{"compound": "hexagonal PbZnSSe", "space_group": "P6_3mc", "method": "LDA", "remark": "without LO-TO splitting", "maximum zone-center phonon frequency (no LO-TO splitting) [cm⁻¹]": 287}
{"compound": "TiNi4Cu", "space_group": "F-43m", "system": "on the lattice of ScNi4Cu", "method": "HISS", "remark": "without LO-TO splitting", "maximum zone-center phonon frequency (no LO-TO splitting) [cm⁻¹]": 401}
{"compound": "LuFCl2", "space_group": "C2/c", "system": "at 8 GPa", "method": "GGA-PBEsol", "remark": "without LO-TO splitting", "maximum zone-center phonon frequency (no LO-TO splitting) [cm⁻¹]": 539}
{"compound": "hexagonal YTlSe2", "space_group": "P6_3/mmc", "system": "-1% biaxial strain in the (0001) plane", "method": "r²SCAN", "remark": "without LO-TO splitting", "maximum zone-center phonon frequency (no LO-TO splitting) [cm⁻¹]": 234}
{"compound": "Mg2V2O7", "space_group": "P-1", "system": "-3% biaxial strain in the (010) plane, other dimensions held", "method": "GGA-PBEsol", "remark": "without LO-TO splitting", "maximum zone-center phonon frequency (no LO-TO splitting) [cm⁻¹]": 1034}
{"compound": "hexagonal YVB4", "space_group": "P6/mmm", "method": "GGA-PBEsol", "remark": "without LO-TO splitting", "maximum zone-center phonon frequency (no LO-TO splitting) [cm⁻¹]": 800}
{"compound": "Ir3Ga", "space_group": "I4/mcm", "method": "r²SCAN", "remark": "without LO-TO splitting", "maximum zone-center phonon frequency (no LO-TO splitting) [cm⁻¹]": 276}
{"compound": "NaCl-type BaTe", "system": "+1.5% biaxial strain in the (110) plane", "method": "GGA-PBEsol", "remark": "without LO-TO splitting", "maximum zone-center phonon frequency (no LO-TO splitting) [cm⁻¹]": 96}
{"compound": "tetragonal Ta3Nb4", "space_group": "I4/mmm", "method": "GGA-PBEsol", "remark": "without LO-TO splitting", "maximum zone-center phonon frequency (no LO-TO splitting) [cm⁻¹]": 208}
{"compound": "orthorhombic BeZn4Se4Te", "space_group": "Imm2", "method": "GGA-PBEsol", "remark": "without LO-TO splitting", "maximum zone-center phonon frequency (no LO-TO splitting) [cm⁻¹]": 487}
{"compound": "tetragonal In2Al3N5", "space_group": "I-4m2", "method": "GGA-PBEsol", "remark": "without LO-TO splitting", "maximum zone-center phonon frequency (no LO-TO splitting) [cm⁻¹]": 741}
{"compound": "B3 AlSb", "system": "-2.4% biaxial strain in the (001) plane", "method": "PET-MAD-S 1.6 (machine-learned potential)", "remark": "without LO-TO splitting", "maximum zone-center phonon frequency (no LO-TO splitting) [cm⁻¹]": 315, "measured": "unstrained AlSb (F-43m): highest zone-centre phonon 319 cm⁻¹ (infrared reststrahlen reflectivity)"}
{"compound": "Si6GeCSn4", "space_group": "C2", "system": "+2.4% biaxial strain in the (001) plane", "method": "GGA-PBEsol", "remark": "without LO-TO splitting", "maximum zone-center phonon frequency (no LO-TO splitting) [cm⁻¹]": 559}
{"compound": "monoclinic IrInO4", "space_group": "P2_1/c", "method": "r²SCAN", "remark": "without LO-TO splitting", "maximum zone-center phonon frequency (no LO-TO splitting) [cm⁻¹]": 705}
{"compound": "rhombohedral Pb2CdSnTe4", "space_group": "R-3m", "method": "LDA", "remark": "without LO-TO splitting", "maximum zone-center phonon frequency (no LO-TO splitting) [cm⁻¹]": 132}
{"compound": "rutile SnO2", "space_group": "P4_2/mnm", "system": "+1.5% biaxial strain in the (100) plane", "method": "rigid-ion Morse (force field)", "remark": "without LO-TO splitting", "maximum zone-center phonon frequency (no LO-TO splitting) [cm⁻¹]": 844, "measured": "unstrained SnO2 (rutile, P42/mnm): highest zone-centre phonon 782 cm⁻¹ (single crystal, B2g)"}